First-principles data

## MoSi2 (Fm-3m)
DFT-r2SCAN results
remark: doubtful: it includes the strain energy of another functional's geometry
energy relative to the P6222 structure: 831.9 meV/atom

## YCd4BiO4 (P4/mmm)
DFT-PBE results
remark: doubtful
Poisson's ratio (Hill average): 0.363
transverse speed of sound in a polycrystal: 1.715 km/s
elastic Debye temperature: 215.5 K

## SrLa2P2Cl2 (Cc), -0.5% (001) biaxial strain
HSE06@PBE results
theoretical band gap: 1.9 eV

## HfSnS4 (P3m1), +2% (0001) biaxial strain
DFT-PBE results
hole mass (harmonic mean over directions): 0.730 m_e

## B2 YZn (Pm-3m)
DFT-PBEsol results
lattice constant a: 3.520 Å
density: 5.875 g/cm³
mean distance to the nearest neighbour: 3.048 Å
shortest distance from Zn to its first shell of neighbours: 3.048 Å
longest distance from Zn to its first shell of neighbours: 3.048 Å
experiment: a = 3.578 Å (diffraction)

## 4H-silicon
DFT-HSE06 results
theoretical smallest direct gap: 2.014 eV
experiment: Si (Fd-3m): smallest direct gap = 3.3 eV (approximate direct optical transition threshold)

## CoZrNi2Si4 (Pm)
SevenNet-l3i5 (machine-learned potential) results
remark: doubtful: it relaxed to a cell whose proportions differ from the given one's by over 8%
formation energy: -0.5 eV/atom

## vacancy-ordered double perovskite cesium hexachlorostannate
DFT-r2SCAN results
volume: 32 Å³/atom
experiment: volume = 30.78 Å³/atom (diffraction)